DFT results

AgIn2KSe4 in I-4, tetragonal, at p = 2 GPa
functional: HSEsol
remark: doubtful: the step to a band edge, which was taken from another method's bands, may not hold here
calculated smallest direct gap: 0.998 eV

AuI in P4_2/ncm, tetragonal, (001) plane strained biaxially by +4.5%
functional: SCAN
calculated band gap: 1.8 eV

HfNbO8Zr2 in Pmm2, orthorhombic, +1.6% uniaxial deformation along [001]
functional: DFT-PBE
lattice constant a: 3.595 Å
lattice constant b: 3.596 Å
lattice constant c: 10.60 Å
density: 7.049 g/cm³
mean distance to the nearest neighbour: 2.059 Å
shortest distance from Hf to its first shell of neighbours: 2.060 Å

cotunnite (Cl2Pb) in Pnma, orthorhombic
functional: DFT-PBE
remark: doubtful
mean electron mass: 0.87 m_e

ZrTi4N5 in Immm
functional: LAK
density of states within about 0.2 eV of the Fermi level: 0.414 states/eV per atom

β-AgBiSe2, +3.6% uniaxial deformation along [11-20]
functional: MACE-MPA-0 (machine-learned potential)
remark: without LO-TO splitting
top optical phonon: 145 cm-1

O3SrTi in P4mm, tetragonal
functional: DFT-PBE
remark: without LO-TO splitting
top optical phonon: 542 cm-1
experimental value: O3SrTi (cubic perovskite, Pm-3m): highest zone-centre phonon = 546 cm⁻¹ (earlier experimental reports)

BaCaZr2O6 in I-42m
functional: DFT (LDA)
calculated smallest direct gap: 3.648 eV